First-principles data

With MACE-MPA-0 (machine-learned potential), we obtain for La2CoGa10 (I4/mmm) a wavenumber of the lowest-lying optical phonon at the Brillouin zone centre (negative if imaginary) of 23.23 cm^-1.
Calculations on zinc blende GaSb (biaxial ε∥ = -0.8%, (001) plane) with r²SCAN yield a ρ_calc of 5.565 g/cc, a mean NN distance of 2.648 Å, a shortest center-to-vertex distance in the Ga coordination polyhedron of 2.648 Å, a distance from gallium to the furthest atom in its first coordination sphere of 2.648 Å and an ε⊥ (normal to the (001) plane) of 0.682 %. Measurements on unstrained GaSb (F-43m) find a density of 5.6137 g/cm³ (single crystal, 298 K).
Calculations on cubic BeZrIrAl (F-43m, cubic) with GGA-PBEsol yield an effective mass of electrons of 1.41 mₑ.
With WC, we obtain for orthorhombic YPdGeSi (Cmcm, orthorhombic) (biaxial ε∥ = +0.5%, (010) plane) a DOS within ~0.2 eV of EF of 0.320 states/eV per atom.
Calculations on AgGaTe2 (P-4m2) with GGA-PBEsol yield a cell volume per atom of 29.9 Å³ per atom. In experiments on AgGaTe2 (I-42d), the volume is 29.51 Å³/atom (diffraction).
Calculations on rhombohedral Fe₆AlSi (R-3m, rhombohedral) with r²SCAN yield a total magnetic moment per atom of 1.74 μ_B/atom. When Fe3Al0.5Si0.5 (alloy) is measured, the saturation moment per atom is 1.38 μB (10 K, spontaneous magnetisation, vibrating sample magnetometer).
Calculations on monoclinic Sn₃SiS₄Se₄ (P2/m, monoclinic) (fixed Sn₃GeS₄Se₄ cell) with HSE06+D3(BJ) yield a calculated electronic band gap of 1.40 eV.
With LDA, we obtain for 1T-VSe₂ (at 0.5 gigapascals) a total magnetic moment per atom of 0.13 μ_B/atom.
With SevenNet-l3i5 (machine-learned potential), we obtain for LaMnRuP2 (F222) an isotropic aggregate VS of 2.193 km/s and a ΘD (elastic) of 283.7 K.
Calculations on cubic MgPb₃Se₄ (P-43m, cubic) with mBEEF yield a cell volume per atom of 36.3 Å³ per atom.
With mBEEF, we obtain for hexagonal LuAl₂ (P6/mmm, hexagonal) a cell volume per atom of 19.2 Å³ per atom.
Calculations on hexagonal La₂GaAl₂Sn (P-6m2, hexagonal) (ordered P-6m2 structure with 25% unlike-atom pairs) with PET-MAD-S 1.6 (machine-learned potential) yield a cell volume per atom of 25.6 Å³ per atom.